Simulation summary

hexagonal Nd-Ni-Ga compound NdNiGa (P-62m, hexagonal)
functional: PBE
average volume per atom: 19 Å³ per atom

Cs2KMoF6 (Fm-3m)
functional: r2SCAN
average volume per atom: 19 Å³ per atom

Cu3SbSe4 (I-42m)
functional: r2SCAN
average volume per atom: 23 Å³ per atom
observed: volume 22.59 Å³/atom (diffraction)

hexagonal vanadium molybdenum nitride (VMo2N3) (P63/mmc, hexagonal)
functional: r2SCAN
average volume per atom: 10 Å³ per atom

cubic La-Rh-Cd compound La2RhCd (Fm-3m, cubic)
functional: r2SCAN
average volume per atom: 26 Å³ per atom

KH3PO4F (P63)
functional: r2SCAN+rVV10
average volume per atom: 11 Å³ per atom
observed: KH3PO4F (P21/c): volume 11.53 Å³/atom (292 K, diffraction)

hexagonal PbSe (lead selenide) (P63/mmc, hexagonal)
functional: r2SCAN+rVV10
average volume per atom: 29 Å³ per atom
observed: PbSe (Fm-3m): volume 28.67 Å³/atom (298 K, diffraction)

trigonal lithium copper rhodium telluride (LiCuRh2Te4) (P-3m1, trigonal)
functional: r2SCAN
average volume per atom: 21 Å³ per atom